Calculated properties

| Crystal | Space group | System | Functional | Remark | Result | experiment |
|---|---|---|---|---|---|---|
| alpha-lithium nitride | - | +2% biaxial strain in the (0001) plane, other dimensions held | PBEsol | doubtful | mean electronic dielectric constant ε$_{∞}$ 5.942; n$_{avg}$ (long-wavelength limit, mean over directions) 2.438 | unstrained Li3N (P6/mmm): refractive index 2.12 (at 589 nm) |
| ordered Sc$_{0.5}$Al$_{0.5}$BN$_{2}$ | P-42m | - | PBEsol | - | mean electronic dielectric constant ε$_{∞}$ 6.457; n$_{avg}$ (long-wavelength limit, mean over directions) 2.541; linear birefringence (e-ray index minus o-ray index) 0.154 | - |
| zinc-blende ZnSe | F-43m | +1% biaxial strain in the (001) plane | PBE | doubtful | mean electronic dielectric constant ε$_{∞}$ 7.534; n$_{avg}$ (long-wavelength limit, mean over directions) 2.745 | unstrained ZnSe (F-43m): electronic permittivity 5.9, refractive index 2.4 (at 2500 nm) |
| wurtzite tin carbide | - | - | r2SCAN | doubtful | mean electronic dielectric constant ε$_{∞}$ 9.129; n$_{avg}$ (long-wavelength limit, mean over directions) 3.021 | - |
| RbBr (rubidium bromide) | Pm-3m | -1% biaxial strain in the (001) plane | LDA | - | mean electronic dielectric constant ε$_{∞}$ 3.196; n$_{avg}$ (long-wavelength limit, mean over directions) 1.788; linear birefringence (e-ray index minus o-ray index) 0.003 | unstrained RbBr (Fm-3m): refractive index 1.52 (at 10600 nm); unstrained RbBr (NaCl structure, Fm-3m): electronic permittivity 2.33 (square of refractive index) |
| Al$_{3}$AsSb$_{2}$ | Imm2 | -1% biaxial strain in the (001) plane | PBE | doubtful | mean electronic dielectric constant ε$_{∞}$ 11.43 | - |
| BaCdPF | P4/nmm | - | PBEsol | doubtful | mean electronic dielectric constant ε$_{∞}$ 7.581; n$_{avg}$ (long-wavelength limit, mean over directions) 2.753 | - |
| Y$_{2}$Si$_{2}$O$_{5}$Se$_{2}$ | I4/mmm | at 4 GPa | PBEsol | doubtful | mean electronic dielectric constant ε$_{∞}$ 6.500; n$_{avg}$ (long-wavelength limit, mean over directions) 2.550 | - |
| ordered CuIn$_{0.5}$Ga$_{0.5}$O$_{2}$ | P-3m1 | - | PBE | doubtful | mean electronic dielectric constant ε$_{∞}$ 5.638 | - |
| w-BN | P63mc | +1% uniaxial strain along [0001] | PBE | - | mean electronic dielectric constant ε$_{∞}$ 4.559 | unstrained BN (F-43m): electronic permittivity 4.46 |
| SnSSe | P2/m | - | PBE+D3(BJ) | doubtful | mean electronic dielectric constant ε$_{∞}$ 10.19; n$_{avg}$ (long-wavelength limit, mean over directions) 3.193 | - |
| triclinic Sc8InGaAl2N12 | P-1, triclinic | -4.5% isotropic strain within the (001) plane | r2SCAN | doubtful | mean electronic dielectric constant ε$_{∞}$ 8.453; n$_{avg}$ (long-wavelength limit, mean over directions) 2.907 | - |